| Crystal | Symmetry | Theory | Maximum percentage of non-O, non-H atoms lost to dissolution or gas evolution at pH 1 from −0.7 to 0.7 V [%] | Volume of O-bearing solid corrosion products normalised to the parent volume where the parent is least stable in the −0.7 to 0.7 V window at pH 1 | Maximum aqueous decomposition free energy ΔG_pbx between −0.7 and 0.7 V at pH 1 [eV/atom] |
|---|---|---|---|---|---|
| Ag2WSe4 | I-42m | a Pourbaix diagram (r²SCAN+rVV10, with tabulated energies of ions and oxides) | 86 | 0.0 | 0.68 |
| bismuthinite (bismuth sulfide) | Pnma | a Pourbaix diagram (r²SCAN+rVV10, with tabulated energies of ions and oxides) | 100 | 0.0 | 1.81 |
| BiTaO3S | Cmcm | a Pourbaix diagram (r²SCAN, with tabulated energies of ions and oxides) | 33 | 0.8 | 0.62 |